{"formula": "Hf2GeSi3N8", "sg": "Pm", "xc": "GLLB-SC", "theoretical band gap E_g [eV]": 4.08}
{"formula": "MgCd₃Te₄", "sg": "R3m", "case": "As-for-Te substitution (site 1 of 4), 25% As substitution", "xc": "r²SCAN+rVV10", "theoretical max. energy gap near E_F [eV]": 1.058, "theoretical energy separation between the highest filled and lowest empty states [eV]": 0.000}
{"formula": "nickel gallium sulfide", "case": "neutral S vacancy (4-fold site) in a sheet, pure-element reservoirs, 28-atom supercell", "xc": "GGA-PBEsol", "ΔE_f [eV]": 1.17}
{"formula": "zinc-blende SiGe", "case": "(110) face, d_slab = 7.9 Å, hydrogen termination", "xc": "PW91", "ionization energy [eV]": 4.67}
{"formula": "Cs3TlSn2Cl12", "sg": "P-4m2", "xc": "r²SCAN+rVV10", "remark": "doubtful", "hole effective mass m_h* harmonically averaged over directions [m_0]": 1.668}
{"formula": "Zr2TaC3", "sg": "P-3m1", "case": "(10-10) surface, 11.2 Å film", "xc": "LDA", "workfunction [eV]": 3.83}
{"formula": "K2PbO3", "sg": "Cmcm", "xc": "PBE+D3", "remark": "doubtful: it includes the strain energy of another functional's geometry", "formation enthalpy [eV per atom]": -1.29}
{"formula": "dicopper antimonide", "case": "thin (001)-oriented layer, thickness ≈ 12 Å, Pb substituted for the outermost Sb", "xc": "rev-vdW-DF2", "workfunction [eV]": 4.02}
{"formula": "Sc₂TiSiO₇", "sg": "Cm", "case": "(010) face, 4.3 Å thick", "xc": "GGA-PBE", "E_vac − E_CBM [eV]": 2.17}
{"formula": "Ga₆Se₃Te₂S", "case": "neutral Te antisite on the Se site (site 1 of 2) in a sheet, pure-element reservoirs, 36-atom supercell", "xc": "PBE+D3(BJ)", "remark": "doubtful: it includes the strain energy of another functional's geometry", "ΔE_f [eV]": 0.56}
{"formula": "rock-salt cadmium sulphide", "xc": "MACE-MPA-0 (machine-learned potential)", "atomic volume [Å^3/atom]": 20.9, "lab value": "CdS (F-43m): volume 24.81 Å³/atom (diffraction)"}
{"formula": "AuScO₂", "sg": "R3̄m", "case": "Pb-for-Sc substitution, 1 out of 7", "xc": "GGA-PBEsol", "substitution energy E_sub [eV]": 7.46}
{"formula": "InScNBi", "sg": "P3m1", "case": "(112̄0) face, 5.3 Å thick", "xc": "GGA-PBE", "remark": "doubtful: the cells may differ in a second way, such as a distortion that only some of them made, so their differences needn't come from the stated change", "⟨d_NN⟩ [Å]": 2.354, "height difference between the highest and lowest nuclei in the film [Å]": 5.916, "smallest interatomic separation [Å]": 2.014}
{"formula": "TiFeCl6", "sg": "R3", "xc": "rev-vdW-DF2", "magnetic moment per atom [μ_B/atom]": 0.50}
{"formula": "half-Heusler ZrCoSb", "sg": "F4̄3m", "case": "Te-for-Sb substitution, 1 out of 8", "xc": "AM05", "remark": "doubtful", "net spin magnetisation per cell [μB]": 0.033, "largest single-site spin moment (m_max) [μB]": 0.004}
{"formula": "WMoS₂Te₂", "sg": "P6̄m2", "case": "Re-for-Mo substitution, 1 in every 4, with -1.6% equibiaxial strain parallel to (0001) in the ordered crystal's frame", "xc": "r²SCAN+rVV10", "substitution energy E_sub [eV]": 1.69}